Computed values

r2SCAN predicts that HfZr2Pt4Sb4 in I-42m has a linear pressure coefficient of Eg of 29.4 meV/GPa, a calculated bandgap volume deformation potential αV of -3.67 eV, a calculated derivative of the smallest direct gap with respect to ln V of -3.29 eV and a bulk modulus of 125 GPa.

r2SCAN predicts that monoclinic KH4C2PO6 in P21 has a linear pressure coefficient of Eg of 84.1 meV/GPa, a calculated bandgap volume deformation potential αV of -1.44 eV, a calculated derivative of the smallest direct gap with respect to ln V of -1.29 eV and a bulk modulus of 17.1 GPa.

r2SCAN+rVV10 predicts that triclinic C10H7F2MnO2 in P-1 has a linear pressure coefficient of Eg of -6.6 meV/GPa, a calculated bandgap volume deformation potential αV of 0.09 eV, a calculated derivative of the smallest direct gap with respect to ln V of -0.29 eV and a bulk modulus of 13.4 GPa.

r2SCAN+rVV10 gives trigonal C6H6IN in P32 a linear pressure coefficient of Eg of -207 meV/GPa, a calculated bandgap volume deformation potential αV of 2.29 eV, a calculated derivative of the smallest direct gap with respect to ln V of 1.05 eV and a bulk modulus of 11.1 GPa.

r2SCAN gives AgAlSe2 in P3m1 a linear pressure coefficient of Eg of 45.2 meV/GPa, a calculated bandgap volume deformation potential αV of -3.12 eV, a calculated derivative of the smallest direct gap with respect to ln V of -3.01 eV and a bulk modulus of 69.2 GPa.

r2SCAN+U predicts that rhombohedral H6LiMn3O24Se8 in R-3 has a linear pressure coefficient of Eg of 0.3 meV/GPa, a calculated bandgap volume deformation potential αV of -0.01 eV, a calculated derivative of the smallest direct gap with respect to ln V of -0.11 eV, a logarithmic volume derivative of the magnetic moment of 0.07 and a bulk modulus of 36.9 GPa.

r2SCAN predicts that Ag3SI in R3 has a linear pressure coefficient of Eg of 16.6 meV/GPa, a calculated bandgap volume deformation potential αV of -0.78 eV and a bulk modulus of 46.8 GPa.

r2SCAN+rVV10 predicts that orthorhombic As4Ba3Ge in Pnma has a linear pressure coefficient of Eg of 42.1 meV/GPa, a calculated bandgap volume deformation potential αV of -1.60 eV, a calculated derivative of the smallest direct gap with respect to ln V of -2.00 eV and a bulk modulus of 38.0 GPa.

r2SCAN+rVV10 predicts that rhombohedral MgHPO3·6H2O in R3 has a linear pressure coefficient of Eg of 150 meV/GPa, a calculated bandgap volume deformation potential αV of -5.48 eV, a calculated derivative of the smallest direct gap with respect to ln V of -5.92 eV and a bulk modulus of 36.5 GPa.

r2SCAN+U predicts that tetragonal Co3Fe8O16Zn in P-4m2 has a linear pressure coefficient of Eg of -21.0 meV/GPa, a calculated bandgap volume deformation potential αV of 3.86 eV, a logarithmic volume derivative of the magnetic moment of 0.10 and a bulk modulus of 184 GPa.

r2SCAN predicts that triclinic F5O2Pb2V in P-1 has a linear pressure coefficient of Eg of -55.5 meV/GPa, a calculated bandgap volume deformation potential αV of 3.00 eV, a calculated derivative of the smallest direct gap with respect to ln V of 2.87 eV and a bulk modulus of 54.1 GPa.

r2SCAN predicts that tetragonal In2O6W in P42/mnm has a linear pressure coefficient of Eg of 14.7 meV/GPa, a calculated bandgap volume deformation potential αV of -2.84 eV, a calculated derivative of the smallest direct gap with respect to ln V of -2.84 eV and a bulk modulus of 194 GPa.

r2SCAN gives trigonal BaO6RuTe in P312 a linear pressure coefficient of Eg of 1.1 meV/GPa, a calculated bandgap volume deformation potential αV of -0.10 eV, a calculated derivative of the smallest direct gap with respect to ln V of 0.16 eV, a logarithmic volume derivative of the magnetic moment of 0.07 and a bulk modulus of 89.3 GPa.

r2SCAN+rVV10 gives rhombohedral KSe2Sm in R-3m (remark: 4f levels left out) a linear pressure coefficient of Eg of -53.5 meV/GPa, a calculated bandgap volume deformation potential αV of 2.15 eV, a calculated derivative of the smallest direct gap with respect to ln V of 2.06 eV and a bulk modulus of 40.1 GPa.

r2SCAN predicts that Pb2CdTeO6 in C2/c has a linear pressure coefficient of Eg of 34.9 meV/GPa, a calculated bandgap volume deformation potential αV of -3.87 eV, a calculated derivative of the smallest direct gap with respect to ln V of -5.42 eV and a bulk modulus of 111 GPa.

r2SCAN predicts that tetragonal Ba4Cu2Nd2O9 in P-4n2 (remark: 4f levels left out; 4f moments left out) has a linear pressure coefficient of Eg of 4.6 meV/GPa, a calculated bandgap volume deformation potential αV of -0.43 eV, a calculated derivative of the smallest direct gap with respect to ln V of -0.44 eV, a logarithmic volume derivative of the magnetic moment of -0.23 and a bulk modulus of 93.4 GPa.

r2SCAN+rVV10 gives orthorhombic I2InTl in Amm2 a linear pressure coefficient of Eg of -74.9 meV/GPa, a calculated bandgap volume deformation potential αV of 1.42 eV, a calculated derivative of the smallest direct gap with respect to ln V of 1.45 eV and a bulk modulus of 18.9 GPa.

Experiment gives Lu2O3 (Ia-3) a bulk modulus of 144 GPa (powder, equation of state). r2SCAN gives rhombohedral Lu2O3 in R-3c a linear pressure coefficient of Eg of 0.5 meV/GPa, a calculated bandgap volume deformation potential αV of -0.09 eV, a calculated derivative of the smallest direct gap with respect to ln V of -0.09 eV and a bulk modulus of 162 GPa.

r2SCAN gives monoclinic P5Tm in P21/m (remark: 4f levels left out) a linear pressure coefficient of Eg of -18.8 meV/GPa, a calculated bandgap volume deformation potential αV of 1.34 eV, a calculated derivative of the smallest direct gap with respect to ln V of 0.60 eV and a bulk modulus of 70.9 GPa.

r2SCAN predicts that TaRuSb in F-43m has a linear pressure coefficient of Eg of -3.3 meV/GPa, a calculated bandgap volume deformation potential αV of 0.64 eV, a calculated derivative of the smallest direct gap with respect to ln V of -0.97 eV and a bulk modulus of 191 GPa.

r2SCAN gives CsBeF3 in Pnma a linear pressure coefficient of Eg of 259 meV/GPa, a calculated bandgap volume deformation potential αV of -4.71 eV, a calculated derivative of the smallest direct gap with respect to ln V of -5.36 eV and a bulk modulus of 18.2 GPa.

r2SCAN+rVV10 gives K3Ag3Ta2Se8 in C2/c a linear pressure coefficient of Eg of -47.9 meV/GPa, a calculated bandgap volume deformation potential αV of 0.92 eV, a calculated derivative of the smallest direct gap with respect to ln V of 0.92 eV and a bulk modulus of 19.1 GPa.

r2SCAN predicts that BaSbF7 in P-1 has a linear pressure coefficient of Eg of -77.8 meV/GPa, a calculated bandgap volume deformation potential αV of 2.33 eV, a calculated derivative of the smallest direct gap with respect to ln V of 2.32 eV and a bulk modulus of 29.9 GPa.

r2SCAN gives CaRhF6 in P312 a linear pressure coefficient of Eg of -4.8 meV/GPa, a calculated bandgap volume deformation potential αV of 0.21 eV, a calculated derivative of the smallest direct gap with respect to ln V of 0.23 eV, a logarithmic volume derivative of the magnetic moment of 0.04 and a bulk modulus of 44.6 GPa.